GGA-PBEsol gives Zr28Ti8In8Pb5SnC20Bi6Te (Cm) a volume per atom of 19 A^3/atom.
r2SCAN+U predicts that Y5W4Mo2O26 (P-1) has a volume per atom of 14 A^3/atom.
r²SCAN predicts that BaPtSn2 (Cmcm) has a volume per atom of 28 A^3/atom.
r2SCAN+rVV10 gives LaAsTe (P4/nmm) a volume per atom of 28 A^3/atom. Measurements on LaAsTe (Pnma) find a volume of 28.05 Å³/atom (153 K, diffraction).
r2SCAN+rVV10 predicts that GaGeSe4 (I-42m) has a volume per atom of 26 A^3/atom.
r2SCAN+rVV10 predicts that ordered Ga1.5Al5.5O9 (R32) (nonmagnetic calculation) has a volume per atom of 12 A^3/atom.
r²SCAN predicts that Sn2GeO6 (P21/c) has a volume per atom of 11 A^3/atom.
GGA-PBEsol predicts that C40 titanium disilicide has a volume per atom of 14 A^3/atom. Experimentally, TiSi2 (Fddd) has a volume of 14.14 Å³/atom (diffraction).
r²SCAN gives Rb2Ba4Ti2O9 (I4/m) a volume per atom of 19 A^3/atom.
r²SCAN gives Y32RhBi15Sb16 (Pm-3m) a volume per atom of 30 A^3/atom.
revTPSS predicts that TaGeSb (P4/nmm) has a volume per atom of 19 A^3/atom.
r2SCAN+rVV10 predicts that RbMgF3 (Cmcm) has a volume per atom of 14 A^3/atom.
r²SCAN gives CsYSc4Zr2N8 (P63/mmc) a volume per atom of 13 A^3/atom.
HSE06 predicts that ScAlSeS2 (Cmc21) has a volume per atom of 25 A^3/atom.
r2SCAN+rVV10 predicts that CsRbIn2Sb2Te2 (P-1) has a volume per atom of 40 A^3/atom.
r²SCAN gives ScNi3Cu2 (R3m) a volume per atom of 12 A^3/atom.